Calculated properties

## XeF2 [No. 139], under an applied pressure of 6 GPa
r2SCAN+D3(BJ) results
computed band gap: 2.53 eV

## MnGa intermetallic [No. 221]
r²SCAN results
cell volume per atom: 14.3 Å^3/atom

## AlPS4 [No. 82]
GGA-PBEsol results
average electron effective mass: 0.73 m₀

## hafnium molybdenum germanide (HfMoGe) [No. 62], +0.5% [010] uniaxial strain
r²SCAN results
cell volume per atom: 17.1 Å^3/atom

## Cs2Al2Sb2S [No. 12]
GGA-PBEsol results
bulk elastic modulus: 23 GPa

## RbKMg2P2 [P4mm]
GGA-PBEsol results
formation energy: -0.65 eV/atom

## lead hafnium zirconium oxide (Pb2HfZrO6) [No. 146]
DFT-LDA results
computed direct band gap: 3.610 eV

## silver gold selenide (Ag3AuSe2) [No. 167], lattice parameters set to Na3AuSe2 values
GW (G0W0@HSE06) results
computed direct band gap: 1.606 eV
experiment: unstrained Ag3AuSe2 (I4132): band gap = 0.9 eV (powder, diffuse reflectance)

## lithium selenide (Li5Se) [No. 189], lattice parameters set to Ag5Se values
r²SCAN results
mean nearest-neighbor separation: 2.811 Å
avg. NN distance at the Li site (12 neighbors): 2.958 Å

## Ba2CuO3 [Immm], -1.5% biaxial strain in the (001) plane
HSE results
density of states within about 0.2 eV of the Fermi energy: 0.089 states/eV per atom
E(ε) − E(0): 3.655 meV per atom
average of the two in-plane principal stresses (tension taken as positive): -2.331 GPa

## RhNiAl2 intermetallic [No. 51]
GGA-PBEsol results
cell volume per atom: 12.5 Å^3/atom

## NaICl2 [P63/mmc]
PET-OMAD-S+D3(BJ) (machine-learned potential) results
cell volume per atom: 29.5 Å^3/atom

## SiSe2 [No. 122], under biaxial strain of +3.6% in the (001) plane, other dimensions fixed
GLLB-SC results
computed band gap: 4.38 eV
experiment: unstrained SiSe2 (phase not stated): band gap = 2.4 eV

## lithium yttrium lutetium arsenide (Li6YLuAs4) [No. 12], +3% equibiaxial strain in (100)
GGA-PBEsol results
remark: without LO-TO splitting
highest Γ-point phonon frequency: 434 1/cm

## Ge3Si2C [No. 156], +1% equibiaxial strain in (10-10)
r²SCAN results
c lattice constant: 9.204 Å
ρ: 4.293 g/cm³
mean nearest-neighbor separation: 2.166 Å
shortest Si nearest-neighbour distance: 1.898 Å
distance from silicon to the furthest atom in its first coordination sphere: 2.424 Å
strain along the (10-10) plane normal: -0.553 %

## RhAsSe [No. 198], -0.75% equibiaxial strain in (111)
GGA-PBEsol results
computed band gap: 0.88 eV

## Tl2ZrBr5I [No. 107]
GGA-PBEsol results
formation energy: -1.24 eV/atom

## mercury phosphide (HgP2) [No. 33]
r²SCAN results
computed direct band gap: 1.613 eV

## HfNb2N [P4/nmm], +2% biaxial strain in the (001) plane
PET-MAD-S 1.6 (machine-learned potential) results
lowest zone-centre optic mode frequency (negative when imaginary): 66.98 1/cm

## ZnRhF6 [R-3]
r²SCAN results
maximum local spin moment: 0.641 μB

## potassium sodium yttrium iodide (K2NaYI6) [No. 146]
r²SCAN results
computed direct band gap: 3.891 eV

## strontium chromium niobium oxide (Sr2CrNbO6) [No. 12]
CAM-B3LYP results
remark: not the ground state
computed band gap: 6.60 eV
experiment: Sr2CrNbO6 (Fm-3m): band gap = 2.36 eV (diffuse reflectance)

## MgAu2Sn intermetallic [No. 225]
PET-OMat-S (machine-learned potential) results
cell volume per atom: 20.0 Å^3/atom

## Sc3CoPd2 [P4/mmm]
GGA-PBEsol results
computed band gap: 0.00 eV